DFT results

Task: estimate the PBEsol result for the (1 1 0) face of AlCu (P4/mmm) (t_film = 7.9 Å).
Answer: workfunction 4.5 eV

Q: What does LDA give for the (0 0 1) face of B20 RhSn (t_film = 5.1 Å)?
A: The workfunction is 4.7 eV.

Q: What does LDA give for the (11-20) surface of V2MnCoSb2 (R3m) (6.2 Å film) (remark: doubtful)?
A: The workfunction is 4.3 eV.

Q: What does PBEsol give for the (001) surface of MnP-type CrP (Pnma) (11.8 Å film) (remark: doubtful)?
A: The workfunction is 4.9 eV.

Q: What does LDA give for a (110) film of FeRh (about 10 Å thick)?
A: The workfunction is 5.0 eV.

Q: What does PBEsol give for the (1 1 0) face of face-centered cubic Ti (t_film = 5.7 Å)?
A: The workfunction is 3.4 eV.
Experimentally, Ti (P63/mmc) has a work function of 4.3 eV (typical literature value).

Task: estimate the PBEsol result for the (0001) face of C40 NbSi2 (t_film = 4.4 Å).
Answer: workfunction 4.4 eV
Experiment gives NbSi2 (P6222) a work function of 4.34 eV.

Task: estimate the PBEsol result for the (1 1 1) face of Mn3Ge (Pm-3m) (t_film = 8.3 Å).
Answer: workfunction 4.7 eV

Q: What does rev-vdW-DF2 give for a film, in (100) orientation, of GeTe (approximately 12 Å thick, with Cd on the outermost Ge sites)?
A: The workfunction is 4.9 eV.

Q: What does PBE give for an isolated sheet of ZrSnSe4 (remark: doubtful)?
A: The workfunction is 5.7 eV.

Task: estimate the r²SCAN result for the (1 0 0) face of Sr2Ca2Bi2O (Imm2) (t_film = 12.0 Å) (remark: doubtful).
Answer: workfunction 3.2 eV

Task: estimate the PBEsol result for a film, in (001) orientation, of Ca2CuO3 (approximately 12 Å thick, with Mg on the outermost Ca sites).
Answer: workfunction 4.0 eV

Q: What does optB88-vdW give for the (0 1 0) face of ZrNbZn2 (Amm2) (t_film = 6.3 Å)?
A: The workfunction is 3.2 eV.

Task: estimate the PBE result for the (110) surface of VPtNi (Pmmm) (4.3 Å film).
Answer: workfunction 4.7 eV

Q: What does LDA give for the (0 0 1) face of Ti4VN5 (Immm) (t_film = 7.4 Å)?
A: The workfunction is 3.4 eV.

Task: estimate the MS2 result for a sheet of BiSbSTe2 (R3m) (3 layers) (remark: doubtful).
Answer: workfunction 4.0 eV

Task: estimate the r²SCAN result for the (11-20) surface of Zr3MoN4 (P-6m2) (7.8 Å film).
Answer: workfunction 3.7 eV

Q: What does rev-vdW-DF2 give for an isolated sheet of C (R-3m) (5 monolayers)?
A: The workfunction is 4.5 eV.
Experiment gives C (graphene, P63/mmc) a work function of 4.34 eV (monolayer, film).

Q: What does PBE give for the (11-20) face of SiC (P3m1) (t_film = 4.6 Å)?
A: The workfunction is 4.8 eV.
In experiments on SiC (phase not stated), the work function is 3.5 eV (effective Richardson value, thermionic emission).

Task: estimate the LDA result for the (1 0 0) face of HfZrC (Pmn2_1) (t_film = 10.0 Å).
Answer: workfunction 3.4 eV

Q: What does PBEsol give for a film, in (110) orientation, of YAuPb (approximately 10 Å thick, with Ir on the outermost Au sites)?
A: The workfunction is 3.5 eV.

Q: What does optB88-vdW give for the (110) surface of Ti4AgCu (P4/mmm) (4.1 Å film)?
A: The workfunction is 4.0 eV.

Q: What does LDA give for the (1 0 0) face of pyrite PdSe2 (t_film = 9.3 Å)?
A: The workfunction is 5.0 eV.
In experiments on PdSe2 (puckered pentagonal layered, Pbca), the work function is 4.88 eV (film, 20 layers, Kelvin probe force microscopy).

Task: estimate the PBE result for the (10-10) face of Li2MgAg4Zn (R-3m) (t_film = 3.9 Å).
Answer: workfunction 3.5 eV